DFT results

BGO (Bi4Ge3O12)
functional: DFT-r2SCAN
remark: of the electrons alone, at long wavelengths
refractive index: 2.05
birefringence magnitude: 0.000
lab value: refractive index 2.15 (298 K)

wurtzite GaN in P63mc
functional: DFT (LDA)
remark: of the electrons alone, at long wavelengths
refractive index: 2.38
birefringence magnitude: 0.0362
lab value: refractive index 2.6 (at 400 nm)

gamma-CuBr in F-43m
functional: DFT (LDA)
remark: of the electrons alone, at long wavelengths
refractive index: 2.60
birefringence magnitude: 0.000
lab value: refractive index 2.116 (cubic, at 589 nm)

stibiocolumbite (NbSbO4)
functional: PBE+D3
remark: of the electrons alone, at long wavelengths
refractive index: 2.49
birefringence magnitude: 0.0689
lab value: refractive index 2.46 (stibiocolumbite, at 589 nm, greatest principal value)

tetragonal O1 Pb1 in P4/nmm
functional: DFT (LDA)
remark: of the electrons alone, at long wavelengths
refractive index: 2.61
birefringence magnitude: 0.124
lab value: refractive index 2.61 (litharge, average index, visible), size of the birefringence 0.13 (litharge, at 671 nm, ordinary minus extraordinary index, Li light)

zinc-blende ZnTe
functional: HSEsol
remark: of the electrons alone, at long wavelengths
refractive index: 2.73
birefringence magnitude: 0.000
lab value: refractive index 2.99 (cubic, at 633 nm)

monoclinic B1 Li3 O3 in P21/c
functional: r2SCAN0
remark: of the electrons alone, at long wavelengths
refractive index: 1.56
birefringence magnitude: 0.0619

BiTaO4 in Pnna
functional: r2SCANh
remark: of the electrons alone, at long wavelengths
refractive index: 2.25
birefringence magnitude: 0.0543

NH6AsO4 in I-42d
functional: r2SCAN0
remark: of the electrons alone, at long wavelengths
refractive index: 1.53
birefringence magnitude: 0.0757
lab value: refractive index 1.5186 (tetragonal, at 656 nm, along c)

α-BiB3O6
functional: HSE06+D3
remark: of the electrons alone, at long wavelengths
refractive index: 1.80
birefringence magnitude: 0.159
lab value: refractive index 1.757 (single crystal, at 1064 nm, least principal value, 298 K)

orthorhombic GeSe
functional: PBE+D3
remark: D3 may have made this false; of the electrons alone, at long wavelengths
refractive index: 4.07
birefringence magnitude: 0.262
lab value: refractive index 4.25 (at 589 nm)

1T-ZrS2 in P-3m1
functional: DFT-PBE
remark: of the electrons alone, at long wavelengths
refractive index: 2.75
birefringence magnitude: 1.25
lab value: refractive index 1.74 (along c)

beta-CdP2 in P43212, on the r2SCAN structure
functional: r2SCAN with independent particles and HSE06's gap, at long wavelengths
refractive index: 2.91
birefringence magnitude: 0.0589
lab value: refractive index 3.422 (single crystal, at 632.8 nm, in the basal plane, 293 K)

kotoite (Mg3(BO3)2), using r2SCAN+D4 cell and atomic positions
functional: DFT-r2SCAN
remark: of the electrons alone, at long wavelengths
refractive index: 1.66
birefringence magnitude: 0.0188
lab value: refractive index 1.674 (at 589 nm, greatest principal value)

orthorhombic Ca1 Nb2 O6 in Pbcn
functional: HSEsol
remark: of the electrons alone, at long wavelengths
refractive index: 2.04
birefringence magnitude: 0.0981
lab value: refractive index 2.1 (along b, immersion in S-Se melts)

Ba2ZnWO6 in Fm-3m, on the r2SCAN structure
functional: r2SCAN with independent particles and HSE06's gap, at 589 nm
refractive index: 2.19
birefringence magnitude: 0.000